Calculated properties

Q: What does r2SCAN give for GaGeSb in R-3m?
A: The V/N is 26.9 Å³/atom.

Q: What does LDA give for GeTeSe in P3m1?
A: The V/N is 23.4 Å³/atom.

Q: What does PET-MAD-S 1.6 (machine-learned potential) give for BeSe in P42/mnm (+1% uniaxial strain along [001])?
A: The V/N is 18.1 Å³/atom.

Q: What does r2SCAN+D3(BJ) give for BaSrTe2 in P4/mmm?
A: The V/N is 40.3 Å³/atom.

Q: What does HSE06 give for CsPbBr3 in R-3c?
A: The V/N is 41.5 Å³/atom.
In the lab, CsPbBr3 (Pnma) shows a volume of 39.83 Å³/atom (diffraction).

Task: estimate the HSE06 result for Al5P3BiSb in R3m.
Answer: V/N 24.2 Å³/atom

Q: What does optB88-vdW give for ScAuIn5 in P4/mmm?
A: The V/N is 24.5 Å³/atom.

Task: estimate the rVV10 result for TaMoS3Se in P3m1.
Answer: V/N 20.0 Å³/atom

Q: What does PBEsol+D4+SOC give for Al4PAsSb2 in Pmm2?
A: The V/N is 24.7 Å³/atom.

Task: estimate the PET-OMat-S (machine-learned potential) result for GaAl3P2As2 in Amm2 (at 6 GPa).
Answer: V/N 20.7 Å³/atom

Task: estimate the HSE06 result for W3Rh in Fm-3m.
Answer: V/N 15.4 Å³/atom

Q: What does HSE06 give for HfWSi2C4 in P3m1?
A: The V/N is 12.2 Å³/atom.

Task: estimate the MACE-MPA-0 (machine-learned potential) result for Li2TaNbO6 in Imm2.
Answer: V/N 12.9 Å³/atom

Q: What does LDA give for Al2Ga2GeSb2Te in C2?
A: The V/N is 26.9 Å³/atom.

Task: estimate the PBEsol result for KSeO4 in P-1.
Answer: V/N 17.6 Å³/atom

Q: What does Stillinger-Weber (force field) give for CdZn4Te5 in P3m1?
A: The V/N is 29.4 Å³/atom.

Task: estimate the HSE06 result for AuAsO4 in I-4.
Answer: V/N 13.9 Å³/atom

Q: What does r2SCAN give for Mg2NbZn3 in P4/mmm?
A: The V/N is 16.5 Å³/atom.

Task: estimate the PBEsol result for NaLiO in Cmmm.
Answer: V/N 12.6 Å³/atom

Q: What does rVV10 give for CdAsBr in P2_1/m?
A: The V/N is 29.3 Å³/atom.

Q: What does PET-OMAD-S+D3(BJ) (machine-learned potential) give for ordered Al2Se1.5S1.5 in Cm (under uniaxial strain of -1% in the [001] direction)?
A: The V/N is 19.8 Å³/atom.

Task: estimate the LDA result for Mg2AgGaTe4 in I-42m.
Answer: V/N 30.6 Å³/atom

Q: What does PET-OMat-S (machine-learned potential) give for Si2GeSn in Fmm2 (at 3 GPa)?
A: The V/N is 24.9 Å³/atom.

Q: What does WC give for Si2S3O in C2?
A: The V/N is 20.0 Å³/atom.

Task: estimate the HSE06 result for Ba3SiO in Imma.
Answer: V/N 30.7 Å³/atom

Q: What does r2SCAN give for FrLiCuPo2 in I-4m2?
A: The V/N is 32.9 Å³/atom.

Q: What does r2SCAN give for FePt3 in P4/mmm?
A: The V/N is 14.7 Å³/atom.
When FePt3 (Pm-3m) is measured, the volume is 14.42 Å³/atom (diffraction).

Task: estimate the r2SCAN result for ordered Sn0.4Si0.6 in Cm.
Answer: V/N 25.3 Å³/atom

Q: What does LDA give for ordered Mg0.75Hg0.25O in C2/m?
A: The V/N is 10.4 Å³/atom.

Task: estimate the HISS result for Cd5S2Se3 in R-3m.
Answer: V/N 21.6 Å³/atom

Q: What does r2SCAN give for InGaAl2Sb3As in Cm?
A: The V/N is 28.9 Å³/atom.

Task: estimate the SevenNet-l3i5 (machine-learned potential) result for In2AlGaS4 in I-42m.
Answer: V/N 23.9 Å³/atom